Lattice constant a: calculated and measured

rock-salt ErP: calculated: PBE 5.644 Å; PBEsol 5.54 Å | expt.: 5.595 Å
G-phase Ti6Ni16Si7: calculated: PBE 11.17 Å | expt.: 11.187 Å (Mg6Cu16Si7 type); 11.257 Å (powder X-ray diffraction); 11.198 Å (Th6Mn23 type (G phase))
CdAl2Se4 (Fd-3m): calculated: LDA 10.74 Å; PBEsol 10.82 Å; PBE 10.96 Å | expt.: 10.77 Å (spinel, metastable high-pressure phase)
rock-salt KCl (Fm-3m): calculated: HSE06 6.344 Å; r2SCAN 6.29 Å; LDA 6.076 Å | expt.: 6.28 Å (298 K, x-ray diffraction); 6.293 Å (sylvite, rock salt, 298 K, X-ray diffraction); 6.293 Å (fcc, 298 K)
Ag2Cu2O3 (I41/amd): calculated: r2SCAN 5.885 Å | expt.: 5.886 Å (diffraction); 5.898 Å (single crystal, single-crystal X-ray diffraction)
TbCo9Si4 (I4/mcm): calculated: PBE 7.697 Å | expt.: 7.783 Å (diffraction); 7.75 Å (polycrystal, 295 K, powder X-ray diffraction)
LaCoSi (P4/nmm): calculated: PBEsol 3.994 Å; PBE 4.045 Å | expt.: 4.083 Å
BaCuSeF (P4/nmm): calculated: PBE0 4.236 Å; PBE 4.252 Å; HSE06 4.24 Å | expt.: 4.239 Å
RbBrF6 (R-3): calculated: PBEsol 7.708 Å | expt.: 7.576 Å (K[AsF6] type, single crystal, 100 K, single-crystal XRD)
VMoO5 (P4/n): calculated: LDA 6.574 Å; r²SCAN+U+rVV10 6.552 Å; revTPSS 6.63 Å | expt.: 6.608 Å
Cu3P (P-3c1): calculated: PBE 6.996 Å | expt.: 6.94 Å (D0_21)
PbTiO3 (P4mm): calculated: PBEsol 3.872 Å; LDA 3.865 Å | expt.: 3.896 Å (tetragonal perovskite type); 3.899 Å (tetragonal perovskite, 298 K); 3.897 Å (tetragonal perovskite, ceramic, X-ray diffraction); 3.9 Å (tetragonal perovskite, ceramic, 300 K, powder XRD)
CsV2S2O (P4/mmm): calculated: r2SCAN 3.967 Å | expt.: 3.946 Å (X-ray diffraction)
rutile-type CrO2: calculated: HSE06 4.368 Å; r2SCAN 4.406 Å; LDA 4.352 Å | expt.: 4.41 Å (tetragonal); 4.423 Å (rutile, diffraction); 4.421 Å (rutile)
Ta2Se (P4/nmm): calculated: r2SCAN 3.375 Å; PBEsol 3.359 Å; PBE 3.39 Å | expt.: 3.375 Å (diffraction)
body-centered cubic Na: calculated: LDA 4.053 Å; PBE0 4.224 Å; PBEsol 4.172 Å | expt.: 4.29 Å (bcc, 298 K); 4.282 Å (bcc, 293 K); 4.3 Å (298 K)